Simulation summary

| Compound | Symmetry | Case | Functional | Remark | Highest phonon wavenumber at q = 0 (without LO–TO splitting) [cm⁻¹] | experiment |
|---|---|---|---|---|---|---|
| MgHgZnSe₃ | Cm, No. 8 | - | PET-OMAD-S (machine-learned potential) | without LO-TO splitting | 281 | - |
| α-As₂Te₃ | - | biaxial ε_∥ = -1%, (001) plane | HSE06+D3 | without LO-TO splitting | 215 | unstrained As2Te3 (alpha, monoclinic, C2/m): highest zone-centre phonon 200 cm⁻¹ (powder, 300 K, Raman spectroscopy) |
| Bi₄Se₃O₄ | Amm2, No. 38 | - | r2SCAN | without LO-TO splitting | 419 | - |
| ZnPb₂Se₃ | P3̄m1, No. 164 | - | vdW-DF-C09 | without LO-TO splitting | 165 | - |
| scheelite-type ScVO₄ | I4₁/a, No. 88 | biaxial ε_∥ = +0.75%, (001) plane | r2SCAN | without LO-TO splitting | 831 | unstrained ScVO4 (I41/a): highest zone-centre phonon 826.1 cm⁻¹ (powder, Raman) |
| W3Se2Te4 | P3m1 | - | optB88-vdW | without LO-TO splitting | 273 | - |
| TaS₂ | R3̄m, No. 166 | - | rVV10 | without LO-TO splitting | 361 | TaS2 (2H, P63/mmc): highest zone-centre phonon 404 cm⁻¹ (single crystal, 300 K, Raman spectroscopy) |
| NaAgPtH₆ | P312, No. 149 | - | r2SCAN | without LO-TO splitting | 2076 | - |
| Ba₂ZnSn | Fm3̄m, No. 225 | - | SevenNet-0 (machine-learned potential) | without LO-TO splitting | 59 | - |
| Zn₆MgS₆Se | R3m, No. 160 | - | PBEsol | without LO-TO splitting | 378 | - |
| RbHS | Cmcm, No. 63 | 3 GPa, relaxed from Cmcm | PBEsol | without LO-TO splitting | 2533 | - |
| TaZrMo₂P₄ | Pmm2, No. 25 | - | PET-OMAD-S (machine-learned potential) | without LO-TO splitting | 420 | - |
| SrCaMgAsP | Cmc21 | - | PET-OMAD-S (machine-learned potential) | without LO-TO splitting | 308 | - |
| YZrFeAl₃ | R3m, No. 160 | - | PBEsol | without LO-TO splitting | 422 | - |
| CsAlSe₂ | Ama2, No. 40 | - | r2SCAN+D3(BJ)-ATM | without LO-TO splitting | 447 | - |
| Ca2V2O7 | P-1 | - | PBEsol | without LO-TO splitting | 926 | - |